In the lab, CaSe (Fm-3m) shows a smallest direct gap of 4.9 eV (NaCl structure, 2 K, at X). Calculations on rocksalt calcium monoselenide with r2SCAN yield a calculated smallest direct gap of 3.474 eV.
With AM05, we obtain for α-MgH2 (P42/mnm) (+4.5% shear strain between [001] and [100]) a calculated smallest direct gap of 4.222 eV.
With HSE06@PBE, we obtain for calcium dibromide (CaBr2) (Fm-3m, No. 225) a calculated smallest direct gap of 5.191 eV.
With rSCAN, we obtain for Sc2AlN3 (P3m1, No. 156) a calculated smallest direct gap of 3.309 eV.
Measurements on unstrained PbSe (rocksalt, Fm-3m) find a smallest direct gap of 0.29 eV (300 K, direct). Calculations on rocksalt lead monoselenide (Fm-3m, No. 225) (uniaxial strain ∥ [001]: +1.5%) with GW (G₀W₀@PBEsol) yield a calculated smallest direct gap of 0.616 eV.
Calculations on ordered Sc0.5Al0.5N (P-4m2, No. 115) (+1.5% biaxial (100) strain at constant perpendicular cell length) with PBE yield a calculated smallest direct gap of 2.919 eV.
When Cs3Sb (alloy, Fd-3m) is measured, the band gap is 1.6 eV (300 K). Calculations on tricesium antimonide (Cs3Sb) (P63/mmc, No. 194) with HSE06@PBE yield a calculated smallest direct gap of 0.798 eV.
As measured, unstrained Mg2Si (Fm-3m) has a smallest direct gap of 2.17 eV. With B3LYP, we obtain for beta-dimagnesium silicide (uniaxial strain ∥ [111]: -0.8%) a calculated smallest direct gap of 3.071 eV.